{"compound": "SiNF", "space_group": "Pca21", "method": "r²SCAN", "computed energy band gap [eV]": 6.20}
{"compound": "RbGaTe2", "space_group": "I4/mcm", "system": "(110) surface", "method": "r²SCAN+rVV10", "remark": "about 2.2 eV more on a face of like energy", "ionisation energy I at the semilocal level [eV]": 3.12, "electron affinity (semilocal DFT) [eV]": 2.03}
{"compound": "NaLi3Mo6Se8", "space_group": "R-3, #148", "method": "r²SCAN", "total magnetic moment per atom [μ_B/atom]": 0.00}
{"compound": "BaY2PdO5", "space_group": "P4/mbm, #127", "system": "calcium incorporated on the yttrium sublattice", "method": "r²SCAN+rVV10, against HSE06's band edges", "E_A − E_V of the dopant [eV]": 0.62, "min(E_T − E_V, E_C − E_T) for the deepest defect level [eV]": 0.62}
{"compound": "SbAsO4", "space_group": "C2221, #20", "method": "HSE", "computed energy band gap [eV]": 4.39}
{"compound": "AlBO3", "space_group": "C2/c", "method": "r²SCAN+rVV10", "mass density [g/cm3]": 3.82, "formation energy with respect to competing phases [meV atom⁻¹]": 45, "atomization energy per atom [eV/atom]": 6.69}
{"compound": "Na2MgSbI", "space_group": "P4/nmm", "method": "optB86b-vdW", "ΔH_f [eV/atom]": -0.83}
{"compound": "YMg5SiH", "space_group": "P4/nmm", "method": "r²SCAN", "total magnetic moment per atom [μ_B/atom]": 0.00}
{"compound": "Y4Si3", "space_group": "I-43d, #220", "method": "r²SCAN+rVV10", "bulk modulus K [GPa]": 75}
{"compound": "MgZn2Be3S6 (100) surface", "space_group": "Pna21, #33", "method": "r²SCAN", "surface energy γ [J/m2]": 0.55}
{"compound": "LiGeSe2", "space_group": "P21/c, #14", "method": "HSE", "computed direct gap E_g^dir [eV]": 2.34, "computed energy gap including spin-orbit interaction [eV]": 2.24, "experiment": "LiGeSe2 (triclinic): band gap = 2.08 eV; LiGeSe2 (P-1): band gap = 2.08 eV (UV-visible-NIR diffuse reflectance)"}
{"compound": "Cu5Hg2BeGe2Te10", "space_group": "I-42m, #121", "method": "r²SCAN", "total magnetic moment per atom [μ_B/atom]": 0.00}
{"compound": "Cu10Al10Te3S17", "space_group": "Pm", "method": "SCAN", "mass density [g/cm3]": 3.92}
{"compound": "Si2C2O", "space_group": "R-3m", "method": "r²SCAN", "atomic volume [Å^3/atom]": 10.1}
{"compound": "InGaTe2", "space_group": "R3m", "system": "(02-21) surface", "method": "r²SCAN+rVV10", "remark": "may be polar", "surface energy γ [J/m2]": 0.36}
{"compound": "K2CdThS4", "space_group": "P2/m", "method": "r²SCAN", "mass density [g/cm3]": 4.30, "formation energy with respect to competing phases [meV atom⁻¹]": 50, "atomization energy per atom [eV/atom]": 4.21}
{"compound": "CsRh3O6", "space_group": "P41, #76", "method": "r²SCAN", "ΔH_f [eV/atom]": -1.09}
{"compound": "Zr5TaC6", "space_group": "C2/c, #15", "method": "r²SCAN", "shear modulus of elasticity [GPa]": 190, "Young's modulus [GPa]": 454}
{"compound": "YBeSiN3", "space_group": "Cc, #9", "method": "r²SCAN", "atomic volume [Å^3/atom]": 11.4}
{"compound": "HfIrGe", "space_group": "Pnma, #62", "method": "r²SCAN", "ΔH_f [eV/atom]": -0.90}
{"compound": "BaCoGeO", "space_group": "P4/nmm, #129", "method": "r²SCAN+rVV10", "ΔH_f [eV/atom]": -1.39}
{"compound": "In2Ga13RhO24", "space_group": "P1, #1", "method": "r²SCANh", "atomic volume [Å^3/atom]": 10.9}
{"compound": "Co2Pt", "space_group": "C2/m, #12", "method": "r²SCAN", "total magnetic moment per atom [μ_B/atom]": 1.37}
{"compound": "Zr4N5Te", "space_group": "P-3m1, #164", "method": "GGA-PBEsol", "shear modulus of elasticity [GPa]": 32, "Young's modulus [GPa]": 89}